Measurements on AlHfNi2 (Fm-3m) find a = 6.081 Å (Cu2MnAl type). According to revPBE+D3, Heusler AlHfNi2 (space group Fm-3m) has a lattice constant a of 6.009 Å. As measured, HfAu (P4/nmm) has a = 3.46 Å (TiCu type (B11)). At the LAK level, HfAu (space group P4/nmm) shows a lattice constant a of 3.530 Å and a lattice constant c of 6.459 Å. Experimentally, GaN (P63mc) has a bulk modulus of 195 GPa (wurtzite). At the vdW-DF-cx level, GaN shows a bulk modulus of 184 GPa. Experiment gives Fe2O4Zn (Fd-3m) a shear modulus of 62.5 GPa (single crystal, Hill average of ultrasonic elastic constants of Watanabe et al.), a C11 of 250.5 GPa (ultrasonic phase comparison) and a C12 of 140.8 GPa (single crystal, ultrasonic). At the PBE0 level, spinel Fe2O4Zn shows an isotropic shear modulus of 79.2 GPa, an isotropic Young's modulus of 208 GPa, an isotropic Poisson's ratio of 0.315, an elastic constant C11 of 261 GPa, an elastic constant C12 of 150 GPa and an elastic constant C13 of 150 GPa. Experimentally, Cl3CsIn (I4/m) has an optical gap of 3.0 eV (charge-ordered distorted double perovskite, 300 K, optical absorbance). At the G₀W₀@r2SCAN, plus r2SCAN's shift by spin-orbit coupling level, Cl3CsIn (space group I4/m) (at the r2SCAN+rVV10 geometry) shows a computed least direct gap of 3.68 eV. According to r2SCAN with independent particles and HSE06's gap, at long wavelengths, delafossite AlCuO2 (space group R-3m) (using the r²SCAN-relaxed structure) has a refractive index of 2.14 and a birefringence of 0.281. Experimentally, BiB3O6 (C2) has a bulk modulus of 38 GPa (high-pressure powder XRD). According to BLYP, Reuss's bound, as under hydrostatic pressure, α-BiB3O6 (space group C2) (remark: it relaxed far from the starting structure) has a bulk modulus of 29 GPa. In the lab, HoAu3 (Pmmn) shows a volume of 19.13 Å³/atom (diffraction). At the r2SCAN level, HoAu3 (space group Pmmn) shows a volume of 19.5 Å³ per atom. At the PBE+D3 level, BaSm2CuO5 (space group Pnma) (remark: 4f moments left out) shows a spin moment of Cu of 0.54 μB. At the HSE06 level, Ag6Mo10O33 (space group P-1) (remark: it relaxed far from the starting structure) shows a computed band gap of 3.52 eV. In the lab, LaCuOSe (P4/nmm) shows a band gap of 2.82 eV (tetragonal, direct). According to RPBE, LaCuOSe (space group P4/nmm) has a computed band gap of 1.43 eV. According to r2SCAN+D4, monazite-type EuO4P has a spin moment of Eu of 6.00 μB. In the lab, CuMnO2 (C2/m) shows an ordered moment of 3.03 μB (for Mn, 4 K, neutron powder diffraction). According to PBEsol, monoclinic CuMnO2 has a spin moment of Mn of 3.03 μB. In the lab, AsB (F-43m) shows a C44 of 149 GPa (cubic, single crystal, 298 K). At the r2SCAN level, cubic AsB (space group F-43m) shows an elastic constant C33 of 289 GPa, an elastic constant C44 of 157 GPa and an elastic constant C66 of 157 GPa. Experiment gives F5Nb (C2/m) a = 9.486, b = 14.297, c = 4.989 Å (single crystal, 100 K, single-crystal XRD, on the paper's own axes). At the r2SCAN-L level, F5Nb (space group C2/m) shows a lattice constant a of 9.606 Å, a lattice constant b of 14.479 Å, a lattice constant c of 5.041 Å and a cell angle β of 97.56 degrees. According to r2SCAN, Fe2SnV (space group Fm-3m) (remark: in its own antiferromagnetic order) has a net magnetic moment of 0.00 μB per atom. In the lab, Os (P63/mmc) shows a volume of 13.99 Å³/atom (diffraction). At the vdW-DF3-opt2 level, Os (space group P63/mmc) shows a volume of 14.1 Å³ per atom. When ZnWO4 (P2/c) is measured, the highest zone-centre phonon is 906.9 cm⁻¹ (wolframite, highest Raman-active mode (Ag); infrared modes not listed, Raman spectroscopy). According to r2SCAN, ZnWO4 (space group P2/c) (remark: without LO-TO splitting) has a highest zone-center phonon frequency of 901 cm⁻¹. As measured, Pt3V (I4/mmm) has a formation enthalpy of -110 kJ/mol, or -0.284 eV/atom (direct synthesis calorimetry at 1473 K). At the PBEsol level, TiAl3-type Pt3V shows a formation energy of -0.47 eV per atom. When Br5RbSn2 (I4/mcm) is measured, the optical gap is 3.2 eV (powder, optical spectroscopy). At the LAK level, Br5RbSn2 (space group I4/mcm) shows a computed least direct gap of 3.05 eV. According to SCAN, NaInO2 (space group R-3m) has a volume of 12.2 Å³ per atom. Experimentally, AlBr3 (P21/c) has a formation enthalpy of -527.2 kJ/mol (monoclinic, 298 K). According to r2SCAN+D3, AlBr3 (space group P21/c) has a formation energy of -1.23 eV per atom. In experiments on Re2C (P63/mmc), a = 2.842, c = 9.858 Å (powder XRD). At the r2SCAN+D4 level, Re2C (space group P63/mmc) shows a lattice constant a of 2.841 Å and a lattice constant c of 9.835 Å. In the lab, LaOCl (P4/nmm) shows a volume of 19.47 Å³/atom (293 K, diffraction). According to r2SCAN, tetragonal LaOCl (space group P4/nmm) has a volume of 19.6 Å³ per atom. At the r2SCAN0 level, B2CeCo3 (space group P6/mmm) shows a spin moment of Ce of 1.07 μB and a spin moment of Co of 1.70 μB. In the lab, Dy2S3 (Pnma) shows a volume of 21.40 Å³/atom (diffraction). At the rev-vdW-DF2 level, Dy2S3 (space group Pnma) shows a volume of 21.1 Å³ per atom. In the lab, Al (Fm-3m) shows a longitudinal speed of sound of 6300 m/s (293 K), a transverse speed of sound of 3100 m/s (fcc, 293 K) and a Debye temperature of 390 K (fcc, calorimetric, approximate). At the revTPSS level, Al shows a longitudinal speed of sound of 6.99 km/s, a transverse speed of sound of 3.62 km/s and a Debye temperature of 478 K. In the lab, Cu3N (Pm-3m) shows a volume of 13.87 Å³/atom (diffraction). At the RPBE level, Cu3N (space group Pm-3m) shows a volume of 14.5 Å³ per atom. When Si2U (I41/amd) is measured, the volume is 18.14 Å³/atom (diffraction). At the SCAN level, Si2U (space group I41/amd) shows a volume of 17.6 Å³ per atom. Measurements on KBr (Fm-3m) find a band gap of 7.5 eV. At the r2SCAN0 level, rock-salt KBr (space group Fm-3m) shows a computed least direct gap of 6.65 eV. In experiments on Bi2Mo3O12 (P21/c), the volume is 13.99 Å³/atom (diffraction). At the HSEsol level, α-Bi2Mo3O12 shows a volume of 13.8 Å³ per atom. According to revPBE+D3, Br2Mn (space group P-3m1) (remark: D3 may have made this false; in its own antiferromagnetic order) has a net magnetic moment of 0.00 μB per atom.